Formula & Symmetry & System & experiment & Method & Result \\
\hline
tetragonal GdCr$_2$GeSi & No. 107 & - & - & DFT-r2SCAN & magnetic moment 1.42 μB per atom \\
monoclinic BaReO$_3$Cl$_3$ & No. 7 & - & - & r2SCAN+rVV10 & density 4.69 g/cm³; cohesive energy 4.85 eV/atom \\
tetragonal SrAuSn$_3$ & No. 107 & - & - & DFT-r2SCAN & formation energy -0.44 eV per atom \\
monoclinic Na$_2$WTcO$_6$ & No. 14 & metal: Na & - & DFT-r2SCAN & reduction limit against Na 1.76 V; capacity for Na of the first step of reduction 53 mAh/g; oxidation limit against Na 2.80 V; capacity for Na of the first step of oxidation 47 mAh/g \\
orthorhombic Y$_3$Si$_2$O$_8$Cl & No. 62 & - & - & DFT-HSE06 & theoretical band gap 6.31 eV \\
cubic MgCO$_3$ & No. 198 & - & MgCO3 (R-3c): volume 9.32 Å³/atom (diffraction) & DFT-r2SCAN & volume 9.6 Å³ per atom \\
VTcB2 & Amm2 & - & - & the RPA on formation and cohesion (on PBEsol's orbitals) & formation energy by the RPA -0.62 eV per atom; cohesive energy by the RPA 6.34 eV per atom \\
tetragonal Mn$_3$FeIr$_6$ & No. 123 & double counting: fixed, kelvin: 600 & - & PBEsol+DMFT at 600 K with a fixed double counting & magnetic ions' share of the states at the poorer edge of the gap by DMFT, taken as 0 if there is no gap or a wide band sets it 0.0 % \\
orthorhombic K$_3$FeO$_4$ & No. 62 & double counting: following, kelvin: 600 & - & PBEsol+DMFT at 600 K, paramagnetic & paramagnet's gap by DMFT 0.0 eV; paramagnet's largest lasting local moment along one axis by DMFT 2.7 μB; largest instantaneous local moment along one axis by DMFT 2.96 μB \\
tetragonal KCr$_2$F$_5$ & No. 123 & - & - & r2SCAN+U+rVV10 & volume 13.6 Å³ per atom \\
KLa3GeS3 & R3m & - & - & r2SCAN+rVV10 & formation energy -1.92 eV per atom \\
rhombohedral La$_2$BeTiO$_6$ & No. 148 & - & - & DFT-HSE06 & theoretical least direct gap 4.79 eV; density 6.54 g/cm³; energy above competing phases 155 meV/atom \\
tetragonal RbMn$_2$SbS & No. 107 & - & - & r2SCAN+rVV10 & theoretical band gap 0.49 eV \\
tetragonal EuOs$_2$P$_2$ & No. 139 & - & - & DFT-r2SCAN & bulk modulus 93 GPa \\
BaAl4Te7 & Pmn21 & - & - & r2SCAN+rVV10 & density 4.73 g/cm³; energy above competing phases 33 meV/atom; cohesive energy 3.70 eV/atom \\
cubic Al$_5$Hf$_3$O$_9$N$_3$ & No. 199 & - & - & DFT-HSE06 & volume 10.2 Å³ per atom \\